Calculated properties

| Crystal | Space group | System | Method | Result | measured |
|---|---|---|---|---|---|
| CuZnH4 | Cmmm | - | DFT (PBE) | mass density 4.089 g/cm³; average nearest-neighbor distance 1.723 Å; cell length a 6.505 Å; unit-cell parameter b 6.740 Å; c lattice constant 2.463 Å; mean distance between the copper site and the 6 closest atoms 1.802 Å | - |
| Hg6SeTe5 | P3m1 | - | DFT (PBEsol) | mass density 7.860 g/cm³; average nearest-neighbor distance 2.784 Å; cell length a 4.567 Å; c lattice constant 22.46 Å; mean distance between the mercury site and the 4 closest atoms 2.802 Å | - |
| Co3Ir2Si10 | C2/m | - | DFT (PBEsol) | mass density 6.884 g/cm³; average nearest-neighbor distance 2.299 Å; cell length a 6.614 Å; unit-cell parameter b 3.822 Å; c lattice constant 16.22 Å; lattice angle β of the conventional cell 97.69 degrees | - |
| VS | Cmcm | - | DFT (PBEsol) | mass density 5.346 g/cm³; average nearest-neighbor distance 2.360 Å; cell length a 3.132 Å; unit-cell parameter b 5.419 Å; c lattice constant 6.075 Å; mean distance between the sulfur site and the 6 closest atoms 2.361 Å | VS (hexagonal, P63/mmc): density 4.89 g/cm³ (theoretical density) |
| ordered Hf0.5Zr0.5O2 | P2_1 | - | DFT (PBEsol) | mass density 8.059 g/cm³; average nearest-neighbor distance 2.075 Å; cell length a 5.103 Å; unit-cell parameter b 5.187 Å; c lattice constant 5.269 Å; lattice angle β of the conventional cell 99.58 degrees | - |
| TiW | Pm-3m | -1% isotropic strain within the (001) plane | DFT (PBEsol) | mass density 12.49 g/cm³; average nearest-neighbor distance 2.715 Å; smallest first-neighbour distance of tungsten 2.715 Å; distance from W to its farthest first-shell neighbor 2.715 Å; out-of-plane strain ε_⊥ for the (001) orientation 1.465 % | - |
| B2 ScRu | Pm-3m | - | DFT (PBEsol) | mass density 7.619 g/cm³; average nearest-neighbor distance 2.744 Å; cell length a 3.169 Å; mean distance between the scandium site and the 8 closest atoms 2.744 Å | density 7.4 g/cm³ (B2), a = 3.203 Å (diffraction) |
| PbSn | P3m1 | - | DFT (PBEsol) | mass density 8.816 g/cm³; average nearest-neighbor distance 3.052 Å; cell length a 4.211 Å; c lattice constant 11.99 Å; average Sn-site bond length (first coordination sphere) 3.029 Å | - |
| NbW2 | Fmmm | - | DFT (PBEsol) | mass density 15.73 g/cm³; average nearest-neighbor distance 2.726 Å; cell length a 3.181 Å; unit-cell parameter b 4.508 Å; c lattice constant 13.56 Å; mean distance between the niobium site and the 8 closest atoms 2.775 Å | - |
| InAs | - | uniaxially strained by +2% along [001] | DFT (PBEsol) | mass density 5.555 g/cm³; average nearest-neighbor distance 2.641 Å; smallest first-neighbour distance of arsenic 2.641 Å; distance from As to its farthest first-shell neighbor 2.641 Å; mean ε_trans -0.707 % | unstrained InAs (sphalerite, F-43m): density 5.71 g/cm³ |
| LaIr3Si2 | P6/mmm | - | DFT (PBEsol) | mass density 12.88 g/cm³; average nearest-neighbor distance 2.575 Å; cell length a 5.595 Å; c lattice constant 3.669 Å; mean distance between the iridium site and the 4 closest atoms 2.444 Å | - |
| HfNbC2 | R-3m | - | DFT (r2SCAN) | mass density 10.41 g/cm³; average nearest-neighbor distance 2.266 Å; cell length a 3.215 Å; c lattice constant 15.80 Å; mean distance between the niobium site and the 6 closest atoms 2.256 Å | - |
| Sr2ScReO6 | Fm-3m | +1.5% biaxial strain in the (001) plane | DFT (PBEsol) | mass density 6.440 g/cm³; average nearest-neighbor distance 2.128 Å; smallest first-neighbour distance of oxygen 1.921 Å; distance from O to its farthest first-shell neighbor 2.091 Å; out-of-plane strain ε_⊥ for the (001) orientation -0.717 % | - |
| ZnSnO3 | Pnma | - | DFT (r2SCAN) | mass density 6.971 g/cm³; average nearest-neighbor distance 2.017 Å; cell length a 5.333 Å; unit-cell parameter b 7.822 Å; c lattice constant 5.302 Å; mean distance between the zinc site and the 8 closest atoms 2.405 Å | - |
| IrSe2 | Pa-3 | - | DFT (PBE) | mass density 10.27 g/cm³; average nearest-neighbor distance 2.520 Å; cell length a 6.095 Å; mean distance between the iridium site and the 6 closest atoms 2.520 Å | - |
| tetragonal PbTiO3 | - | +3.6% isotropic strain within the (100) plane | DFT (PBEsol) | mass density 7.643 g/cm³; average nearest-neighbor distance 1.991 Å; smallest first-neighbour distance of titanium 1.752 Å; distance from Ti to its farthest first-shell neighbor 2.041 Å; out-of-plane strain ε_⊥ for the (100) orientation -2.428 % | unstrained PbTiO3 (P4mm): density 7.9 g/cm³ (single crystal) |
| A15 Nb3Ga | - | uniaxially strained by +1.5% along [001] | DFT (PBE) | mass density 8.305 g/cm³; average nearest-neighbor distance 2.647 Å; smallest first-neighbour distance of gallium 2.888 Å; distance from Ga to its farthest first-shell neighbor 2.917 Å; mean ε_trans -0.497 % | - |
| AsGa2AlN4 | P-4m2 | - | DFT (PBEsol) | mass density 5.108 g/cm³; average nearest-neighbor distance 1.959 Å; cell length a 3.216 Å; c lattice constant 9.347 Å; mean distance between the nitrogen site and the 4 closest atoms 1.991 Å | - |
| Nb5As4 | I4/m | - | DFT (PBE) | mass density 7.462 g/cm³; average nearest-neighbor distance 2.672 Å; cell length a 9.939 Å; c lattice constant 3.443 Å; average Nb-site bond length (first coordination sphere) 2.779 Å | - |
| CsRbCuInCl6 | F-43m | - | DFT (PBEsol) | mass density 3.985 g/cm³; average nearest-neighbor distance 2.697 Å; cell length a 10.05 Å; mean distance between the copper site and the 6 closest atoms 2.473 Å | - |
| Hf3TaC4 | P4/mmm | - | DFT (PBEsol) | mass density 13.38 g/cm³; average nearest-neighbor distance 2.252 Å; cell length a 3.227 Å; c lattice constant 9.110 Å; mean distance between the tantalum site and the 6 closest atoms 2.262 Å | - |
| Be3InPSb2 | P-6m2 | - | DFT (r2SCAN) | mass density 4.977 g/cm³; average nearest-neighbor distance 2.386 Å; cell length a 3.796 Å; c lattice constant 11.13 Å; mean distance between the antimony site and the 3 closest atoms 2.482 Å | - |
| MgSnZn2O4 | P-42m | - | DFT (PBE) | mass density 5.021 g/cm³; average nearest-neighbor distance 2.057 Å; cell length a 4.851 Å; c lattice constant 4.747 Å; mean distance between the tin site and the 4 closest atoms 2.249 Å | - |
| TiMoN2 | P-6m2 | P-6m2 order with 6% unlike pairs | DFT (PBE) | mass density 7.157 g/cm³; average nearest-neighbor distance 2.154 Å; cell length a 2.901 Å; c lattice constant 21.88 Å | - |